Within GGA-PBEsol, rock salt magnesium oxide (at 6 GPa) is found to have a computed smallest direct gap of 5.022 eV. Experiment gives MgO (Fm-3m) at ambient pressure a band gap of 7.8 eV.

Within PBEsol0, α-germanium telluride is found to have a computed smallest direct gap of 1.634 eV.

Within GGA-PBEsol, zinc blende ZnS (space group #216) (at 3 GPa) is found to have a computed smallest direct gap of 2.241 eV. Measurements on ZnS (zinc blende, F-43m) at ambient pressure find a band gap of 3.7 eV.

BN (boron nitride) (space group #216) (-1% (111) biaxial strain) was studied in GW (G0W0 from PBEsol), where its computed smallest direct gap equals 10.90 eV. In experiments on BN (hexagonal layered, P63/mmc), the smallest direct gap is 6.36 eV (film, 300 K, photocurrent excitation spectroscopy).

TiSiC2 (space group #115) (-1.6% (110) biaxial strain) was studied in r²SCAN, where its computed smallest direct gap equals 0.928 eV.

β-cristobalite silica (space group #122) (+1.5% (001) biaxial strain) was studied in GGA-PBE, where its computed smallest direct gap equals 5.848 eV. In the lab, unstrained SiO2 (P42/mnm) shows an optical gap of 8.75 eV (single crystal, 290 K, optical absorption threshold).

Within GW (G0W0 from LDA), ZnO (space group F-43m) (+2.4% biaxial strain in the (001) plane, other dimensions held) is found to have a computed smallest direct gap of 1.952 eV. Experiment gives unstrained ZnO (zinc blende, F-43m) a band gap of 3.27 eV.

Within SCAN, GaAlScN3 (space group #156) is found to have a computed smallest direct gap of 2.501 eV.

rock-salt SrTe (space group Fm-3m) (+1.6% biaxial strain in the (001) plane, other dimensions held) was studied in HSE06@PBE, where its computed smallest direct gap equals 3.271 eV. Experiment gives unstrained SrTe (Fm-3m) a smallest direct gap of 3.6 eV (optical spectroscopy).

Within HSE06@PBE, CuAu-ordered GaAlAs2 (space group P-4m2) (-3.6% uniaxial strain along [001]) is found to have a computed smallest direct gap of 1.655 eV.

Cd3ZnS4 (space group P-4m2) was studied in PBEsol0, where its computed smallest direct gap equals 2.737 eV.

Within GW (G0W0 from PBE), zinc blende gallium arsenide (-1.2% uniaxial deformation along [110]) is found to have a computed smallest direct gap of 1.320 eV. As measured, unstrained GaAs (F-43m) has a band gap of 1.43 eV (bulk).

Within HSE06@PBE, AlB2N3 (space group #119) (-1% (100) biaxial strain) is found to have a computed smallest direct gap of 4.888 eV.

rock salt lithium fluoride (+3% uniaxial deformation along [001]) was studied in GW (G0W0 from PBEsol), where its computed smallest direct gap equals 13.33 eV. When unstrained LiF (Fm-3m) is measured, the band gap is 14.2 eV (single crystal, direct).

LiI (lithium iodide) (space group #194) was studied in HSE06, where its computed smallest direct gap equals 5.291 eV. As measured, LiI (rock salt, Fm-3m) has a band gap of 6.1 eV (mostly low-temperature values).

Within LAK, half-Heusler GaLiSi (lattice fixed to that of LiAlSi) is found to have a computed smallest direct gap of 1.638 eV.

Within HSE06@PBE, B1 cesium fluoride is found to have a computed smallest direct gap of 7.698 eV.

half-Heusler TiPtGe (space group F-43m) (at 3 GPa) was studied in GW (G0W0 from PBEsol), where its computed smallest direct gap equals 2.263 eV.

2H-silicon carbide (at 10 GPa) was studied in SCAN, where its computed smallest direct gap equals 4.579 eV. Measurements on SiC (cubic, F-43m) at ambient pressure find a smallest direct gap of 6.0 eV (300 K).

AlIn2N3 (space group #119) was studied in HSE06@PBE, where its computed smallest direct gap equals 1.493 eV.

Within GGA-PBEsol, zinc blende gallium nitride (space group #216) is found to have a computed smallest direct gap of 1.736 eV. Measurements on GaN (F-43m) find a band gap of 3.28 eV (zincblende, 0 K).

LiAsF6 (space group R-3) was studied in r²SCAN, where its computed smallest direct gap equals 6.215 eV.

Within GW (G0W0 from PBE), zinc blende beryllium sulfide (space group #216) (uniaxially strained by +3% along [111], zero transverse strain) is found to have a computed smallest direct gap of 6.739 eV.

Within GGA-PBE, AlGa2Sb3 (space group #119) is found to have a computed smallest direct gap of 0.201 eV.